## SnSbF (space group P-6m2)
DFT (PBEsol) results
heat of formation: -0.8 eV/atom

## MgCo2V2O8 (space group C2/m)
PBE+U results
total magnetic moment per atom: 0.5 Bohr magnetons per atom

## orthorhombic Ga3AlAs4 (space group #38), at 1.5 GPa
DFT (PBE) results
computed band-gap energy: 0.8 eV
experiment: Ga0.75Al0.25As (alloy, F-43m): band gap = 1.81 eV (film, 300 K, direct, reflectivity)

## trigonal Al3SbAs2 (space group #156)
DFT (PBE) results
heat of formation: -0.3 eV/atom

## monoclinic GaAlN2 (space group #8), -0.5% uniaxial strain along [010]
MACE-MPA-0+D3(BJ) (machine-learned potential) results
V/N: 11 Å^3/atom

## Gd2SiMoO8 (space group I-4), +1.5% biaxial strain in the (001) plane
CHGNet 0.3.0 (machine-learned potential) results
V/N: 13 Å^3/atom

## orthorhombic LiAuTe (space group #63)
PBEsol+D3(BJ) results
remark: doubtful: it includes the strain energy of another functional's geometry
heat of formation: -0.4 eV/atom

## K2Na2H4SeS3 (space group Cm), +6.75% shear strain between [100] and [010]
LAK results
electron effective mass: 0.38 m₀

## orthorhombic WMo5C6 (space group #38)
MACE-MPA-0 (machine-learned potential) results
remark: without LO-TO splitting
highest optical phonon frequency at Γ: 611 cm^-1

## TaNbO5 (space group Pm), +1.5% biaxial strain in the (001) plane
TPSS results
remark: doubtful
mh* (harmonic average over directions): 2.172 m₀

## cubic Sr2CaMoO6 (space group #225)
DFT (PBEsol) results
V/N: 14 Å^3/atom
experiment: Sr2CaMoO6 (P21/c): volume = 13.79 Å³/atom (diffraction)

## hexagonal cadmium telluride
Stillinger-Weber (force field) results
polycrystalline shear modulus in the Voigt-Reuss-Hill approximation: 19.94 GPa
modulus of elasticity (Hill average): 51.75 GPa
second-order elastic constant C11: 70.57 GPa
second-order elastic constant C12: 30.33 GPa
second-order elastic constant C13: 26.96 GPa
second-order elastic constant C33: 73.86 GPa
experiment: CdTe (F-43m): shear modulus = 14.2 GPa, Young's modulus = 35.9 GPa (ceramic, 298 K, hot pressed)

## orthorhombic ZrNb5N6 (space group #65)
TPSS results
near-Fermi-level density of states (DOS, window half-width ≈ 0.4 eV): 0.442 states/eV per atom

## orthorhombic GaB3P4 (space group #44), at 3 GPa
rev-vdW-DF2 results
V/N: 16 Å^3/atom

## Bi4Sb2Te9, 2D sheet
HSE06 hybrid DFT results
ionization potential (IP): 5.4 eV

## cubic In6AsPO8 (space group #195)
DFT-LDA results
remark: doubtful
electron effective mass: 0.18 m₀

## MnCr2O4 (space group I41md), -1.5% biaxial strain in the (100) plane
WC results
total magnetic moment per atom: 0.0 Bohr magnetons per atom
experiment: unstrained MnCr2O4 (spinel, Fd-3m): saturation moment per atom = 0.171 μB (4 K)

## cubic rubidium lead iodide, on the lattice of CsPbI3
DFT (PBEsol) results
electron effective mass: 0.15 m₀

## orthorhombic V2WMoTe8 (space group #25), +1.5% biaxial strain in the (010) plane
rev-vdW-DF2 results
unit-cell edge length a: 3.615 Å
cell length b: 13.47 Å
c-axis lattice parameter: 6.269 Å
calculated density: 7.633 g cm⁻³
average nearest-neighbor distance ⟨dNN⟩: 2.707 Å
shortest bond length from Te to its first coordination sphere: 2.695 Å

## WZrTe4, 2D sheet
DFT-LDA results
remark: doubtful: it includes the strain energy of another functional's geometry
heat of formation: -0.3 eV/atom

## nickel oxide (NiO), 2D sheet, on the lattice of SnO
PET-OMat-S (machine-learned potential) results
ω_max(Γ) of the simulation cell: 615.3 cm^-1

## tetragonal B4SbAs2P (space group #111)
DFT (PBEsol) results
remark: doubtful
electron effective mass: 0.30 m₀

## hexagonal AlBP2 (space group #187)
PBEsol+D3(BJ) results
remark: doubtful: it relaxed to a cell whose proportions differ from the given one's by over 8%
V/N: 17 Å^3/atom

## Pd3Cu3Sb2 (space group Pmm2)
DFT (PBE) results
near-Fermi-level density of states (DOS, window half-width ≈ 0.2 eV): 0.384 states/eV per atom